First-principles data

Within HSE06 hybrid DFT, stannite-type Cu₂ZnGeSe₄ is found to have a calculated direct gap Eg^dir of 0.88 eV and a density ρ of 5.46 g/cm^3. Experimentally, it has a density of 5.54 g/cm³ (tetragonal stannite, calculated from X-ray cell). Experimentally, Cu2ZnGeSe4 (I-4) has a band gap of 1.38 eV (powder, diffuse reflectance). hexagonal Li₃SCl [P6₃mc, #186] was studied in HSE06 hybrid DFT, where its calculated direct gap Eg^dir equals 5.06 eV. Within r2SCAN+rVV10, rhombohedral BaZr(BO₃)₂ [R3̄, #148] is found to have a calculated direct gap Eg^dir of 4.86 eV. Sr-åkermanite (Sr₂MgSi₂O₇) was studied in HSE06 hybrid DFT, where its calculated direct gap Eg^dir equals 6.61 eV, its density ρ equals 3.67 g/cm^3 and its energy relative to competing phases equals -24 meV atom⁻¹. Within HSE06 hybrid DFT, orthorhombic Re₃SiAs₆ [Fmm2, #42] is found to have a calculated direct gap Eg^dir of 1.61 eV. Rb2Pt2CrS4 [Fmmm] was studied in r2SCAN+rVV10, where its calculated direct gap Eg^dir equals 1.05 eV. monoclinic SiAs [C2/m] was studied in HSE06 hybrid DFT, where its calculated direct gap Eg^dir equals 1.64 eV. When SiAs (C2/m) is measured, the band gap is 1.45 eV (powder, diffuse reflectance). orthorhombic Na₂MnO₄ [Fddd, #70] was studied in r2SCAN+U, where its calculated direct gap Eg^dir equals 0.63 eV. orthorhombic AgTaO₃ [Cmcm, #63] was studied in HSE06 hybrid DFT, where its calculated direct gap Eg^dir equals 3.68 eV. monoclinic ZrSnS₄ [P2/m, #10] was studied in HSE06 hybrid DFT, where its calculated direct gap Eg^dir equals 1.47 eV. orthorhombic ordered Na₀.₅Li₀.₅CaF₃ [Cmc2₁, #36] was studied in HSE06 hybrid DFT, where its calculated direct gap Eg^dir equals 8.74 eV. Within HSE06 hybrid DFT, rhombohedral Tl₂PbCr₂O₈ [R3̄m, #166] is found to have a calculated direct gap Eg^dir of 3.23 eV. cubic SrCu₃O₄ [Pm3̄n, #223] was studied in r2SCAN meta-GGA, where its calculated direct gap Eg^dir equals 0.40 eV. Within HSE06 hybrid DFT, monoclinic KCu₃S₂ [C2/m, #12] is found to have a calculated direct gap Eg^dir of 1.62 eV. Measurements on KCu3S2 (C2/m) find a band gap of 1.46 eV (powder, UV-vis absorption). Within HSE06 hybrid DFT, cubic perovskite TlMnCl3 [Pm-3m] is found to have a calculated direct gap Eg^dir of 5.20 eV and a density ρ of 4.71 g/cm^3. In the lab, TlMnCl3 (phase not stated) shows a density of 4.76 g/cm³ (immersion in toluene). Within r2SCAN+U, monoclinic Sr₂FeTeO₆ [P2₁/c, #14] is found to have a calculated direct gap Eg^dir of 1.76 eV. triclinic TeOBrCl₃ [P1, #1] was studied in HSE06 hybrid DFT, where its calculated direct gap Eg^dir equals 3.22 eV. tetragonal Li₂La₂Ti₃O₁₀ [I4/mmm, #139] was studied in DFT (PBEsol), where its calculated direct gap Eg^dir equals 2.23 eV. Experiment gives it a band gap of 3.64 eV (powder). Within HSE06 hybrid DFT, orthorhombic KH₄IF₄ [Amm2, #38] is found to have a calculated direct gap Eg^dir of 5.38 eV. Within HSE06 hybrid DFT, trigonal MgAl₂Te₂Br₂ [P3m1, #156] is found to have a calculated direct gap Eg^dir of 3.18 eV. Within r2SCAN+D4, LiH2PO4 [C222] is found to have a calculated direct gap Eg^dir of 6.88 eV. monoclinic NbSeI₃ [C2/c, #15] was studied in HSE06 hybrid DFT, where its calculated direct gap Eg^dir equals 1.51 eV. Within HSE06 hybrid DFT, tetragonal Al₂MoO₆ [P4₂/mnm, #136] is found to have a calculated direct gap Eg^dir of 2.21 eV. orthorhombic K₂MnO₂ [Ibam, #72] was studied in r2SCAN meta-GGA, where its calculated direct gap Eg^dir equals 1.39 eV.